DFT results

Task: estimate the r2SCAN result for Rb2TiO3 (space group Cmcm).
Answer: mass per unit volume 3.53 g/cm3, decomposition energy (negative if stable) 25 meV per atom and E$_{coh}$ 5.05 eV atom⁻¹

Q: What does r2SCAN give for NaCdSb (space group F$\bar{4}$3m, #216)?
A: The formation enthalpy is -0.4 eV atom⁻¹.

Q: What does DD-r2SCANH with spin-orbit coupling give for PbHfO$_{3}$ (space group Ima2, #46)?
A: The calculated electronic band gap is 4.0 eV.
Experiment gives PbHfO3 (perovskite, Pbam) a band gap of 3.4 eV (optical measurement).

Task: estimate the r2SCAN+rVV10 result for CaTeCl6 (space group R-3).
Answer: pressure dependence of the mean index of refraction d⟨n⟩/dP 32.23 10⁻³ per GPa, maximum stress-optic constant C 12.6 per TPa, maximum acousto-optic figure of merit M$_{2}$ for longitudinal waves 29.18 10⁻¹⁵ s³/kg and maximum Brillouin figure of merit n⁷p²/(ρv) 722.5 10⁻⁹ m² s/kg

Task: estimate the HSE06 result for MgAsS$_{3}$ (space group C2/m, #12).
Answer: calculated electronic band gap 3.2 eV

Q: What does r2SCAN+rVV10 with independent particles and r2SCAN+rVV10's gap, where absorption reaches 1 per μm give for K$_{3}$OBr (space group Pm$\bar{3}$m, #221)?
A: The threshold energy hν for an absorption coefficient of 1 per micron is 1.40 eV.

Task: estimate the r2SCAN result for Ba$_{2}$CuO$_{4}$ (space group I4/mmm, #139).
Answer: volume 15 A^3/atom

Q: What does PBEsol give for IrCuBe$_{2}$ (space group Fm$\bar{3}$m, #225)?
A: The intrinsic (phonon-limited) resistivity along the easy transport direction at 300 K is 5.89 μΩ·cm, the ratio of the largest to the smallest principal resistivity is 1.00, the phonon-limited electrical resistivity at 77 K from the Ziman formula is 0.79 μΩ·cm, the temperature coefficient of resistivity (TCR) due to electron-phonon scattering at 300 K is 0.41 % per K, the Drude relaxation time at 300 K is 14.1 fs and the unscreened plasma energy ħω_p calculated with the PBEsol functional is 7.68 eV.

Q: What does r2SCAN+rVV10 give for Tl$_{2}$InTaTe$_{4}$ (space group I$\bar{4}$2m, #121)?
A: The static relative permittivity is 24.

Task: estimate the r2SCAN result for Cs$_{2}$Mg(CO$_{3}$)$_{2}$ (space group R$\bar{3}$m, #166).
Answer: formation enthalpy -2.0 eV atom⁻¹

Q: What does r2SCAN+rVV10 give for BaMg$_{2}$RhH$_{8}$ (space group Pmmm, #47)?
A: The spectral width of the transparent region above the lowest plasmon frequency is 0.78 eV, the photon-energy span of the hyperbolic band is 0.11 eV, the C*$_{ab}$ is 27, the CIELAB lightness is 32, the a* is 27 and the b* value is 6.

Task: estimate the r2SCAN+rVV10 result for Na$_{2}$AgSb (space group Cmcm, #63).
Answer: magnetic moment per atom 0.0 Bohr magnetons per atom